CHGNet 0.3.0+D3(BJ) (machine-learned potential) gives ordered GaP0.5Sb0.5 in P-4m2, #115 ((001) biaxial strain, ε∥ = +2.4%, ε⊥ = 0) (remark: doubtful: it relaxed to a cell whose proportions differ from the given one's by over 8%) an E_strained − E_unstrained of 10.26 meV/atom and an average in-plane stress (tensile positive) of 2.635 GPa.
revPBE+D3(BJ) gives ordered Mg0.5Zn0.5O in R-3m, #166 (+1% (0001) biaxial strain) a calculated Eg^dir of 2.942 eV. Experiment gives Mg0.5Zn0.5O (alloy, P63mc) a band gap of 4.5 eV (film).
HSE06 hybrid DFT predicts that Cd2SnSiO6 in R3 (on the lattice of Mg2SnSiO6) has a calculated Eg^dir of 4.491 eV.
PET-OMAD-S (machine-learned potential) predicts that CsPbI2Br perovskite in P4/mmm, #123 has an E_form of -1.2 eV/atom.
PBE+D3 predicts that SbTe3 in R3m, #160 (P = 2 GPa) has a cell volume per atom of 31 Å³/atom.
r2SCAN meta-GGA predicts that K2ZrMoO6 in P4/mmm (at 2 GPa) has a density of states within about 0.2 eV of the Fermi energy of 0.105 states/eV per atom.
r2SCAN+D4 gives CdCl2-type magnesium chloride a cell volume per atom of 22 Å³/atom. When MgCl2 (R-3m) is measured, the volume is 21.88 Å³/atom (diffraction).
PET-MAD-S 1.6 (machine-learned potential) gives Nb5MoC3As3 in P3m1, #156 a lowest zone-centre optic mode frequency (negative when imaginary) of 56.23 cm^-1.
GGA-PBE gives IrCu3Al8 in C222, #21 a density of states within about 0.4 eV of the Fermi energy of 0.379 states/eV per atom.
GGA-PBEsol gives Ga6AlP3As4 in R3m, #160 (uniaxial [11-20] strain of +3%) an a-axis length of 3.940 angstrom, a length of lattice vector c of 67.19 angstrom, a ρ of 4.536 g/cm3, an average nearest-neighbor distance of 2.397 angstrom, a shortest Ga–neighbor distance in the first coordination shell of 2.356 angstrom and a longest Ga–neighbour distance in the first coordination sphere of 2.451 angstrom.
PET-OMat-S+D3(BJ) (machine-learned potential) gives Ba2ZrTiO6 in P4/mmm, #123 (P = 8 GPa) a cell volume per atom of 13 Å³/atom.
PET-MAD-S 1.6 (machine-learned potential) predicts that CdHgMg3Se5 in Imm2, #44 has a cell volume per atom of 27 Å³/atom.
GGA-PBEsol predicts that a sheet of HfVSe2Te2 (+2% uniaxial strain along a shortest lattice vector, other dimensions held) has a density of states within about 0.2 eV of the Fermi energy of 0.586 states/eV per atom, a spin polarization near the Fermi level of 74.95 % and a highest spin magnetic moment among all atomic sites of 1.480 Bohr magnetons.
CHGNet 0.3.0 (machine-learned potential) gives Mg2Cd2ZnHgTe6 in C2, #5 (+0.5% (100) biaxial strain) a cell volume per atom of 35 Å³/atom.
BLYP predicts that TlCuSnN2 in P-4m2 has an E_form of 0.6 eV/atom.
GGA-PBE predicts that KZn4BiO3 in P-6m2, #187 has a cell volume per atom of 19 Å³/atom.
GGA-PBEsol gives GeSiS4 in I-4 a modulus of rigidity (Hill average) of 16.72 GPa, a VRH Young's modulus of 40.75 GPa, a single-crystal elastic constant C11 of 47.63 GPa, a single-crystal elastic constant C12 of -2.39 GPa and a single-crystal elastic constant C13 of 24.52 GPa.
BLYP predicts that Ta2O5 (tantala) in Pmmn, #59 has a calculated bandgap of 2.2 eV. When Ta2O5 (phase not stated) is measured, the band gap is 4.0 eV (n-type).
GGA-PBEsol gives Ba2TiRuO6 in Fm-3m, #225 a modulus of rigidity (Hill average) of 107.5 GPa, a VRH Young's modulus of 269.6 GPa, a Poisson's ratio νH in the Hill approximation of 0.254, a longitudinal sound velocity vl (polycrystalline) of 6.938 km/s, a S-wave velocity of the polycrystalline material of 3.986 km/s and a Debye temperature from elastic constants of 564.2 K.
GW (G₀W₀@PBE) gives InScO3 in P3m1, #156 a calculated Eg^dir of 2.120 eV.
MACE-MPA-0 (machine-learned potential) predicts that NbMo2 in P-3m1, #164 has a cell volume per atom of 17 Å³/atom.
r2SCAN meta-GGA predicts that SnGeSb2Te5 in P1, #1 (P1 ordered phase, 44% dissimilar pairs) (remark: doubtful: it includes the strain energy of another functional's geometry) has an E_form of -0.1 eV/atom.
GGA-PBE predicts that a sheet of HfZrS4 (+2% uniaxial strain in its plane, at right angles to a shortest lattice vector) has a calculated bandgap of 1.2 eV.
rSCAN gives Al3P2As in P3m1, #156 a calculated bandgap of 1.7 eV.
DFT-LDA predicts that TiGeC2 in P63mc, #186 (+0.8% (0001) biaxial strain) has a cell volume per atom of 12 Å³/atom.
r2SCAN meta-GGA predicts that a sheet of ordered MoS1.5Te0.5 (biaxially strained in plane by +1.5%) has a VBM depth below vacuum of 5.5 eV.
PET-OMAD-S (machine-learned potential) predicts that InPO4 (indium phosphate) in Pnma, #62 (uniaxial [010] strain of -1.2%) has a cell volume per atom of 12 Å³/atom. Experimentally, unstrained InPO4 (Cmcm) has a volume of 11.75 Å³/atom (diffraction).
revPBE predicts that Cd2Zn3Se4Te in Imm2, #44 (remark: doubtful) has a directional harmonic mean hole mass ⟨1/mh*⟩⁻¹ of 0.209 m₀.
HSE06@PBE predicts that cubic zinc sulphide (-1% (111) biaxial strain) has a calculated Eg^dir of 3.441 eV. In the lab, unstrained ZnS (sphalerite, F-43m) shows a band gap of 3.67 eV.
GGA-PBE gives BaAl2ZrO6 in P4/mmm an effective mass of electrons of 0.63 m₀.
HSE06@PBE predicts that GaAlO3 in Pmn21 (-1% biaxial strain in the (001) plane) has a calculated bandgap of 4.4 eV. Experimentally, GaAlO3 (alloy, R-3c) has a band gap of 6.45 eV (film, XPS energy-loss onset).
GGA-PBE predicts that Sm2NiB2C2 in Ibam has a cell volume per atom of 15 Å³/atom.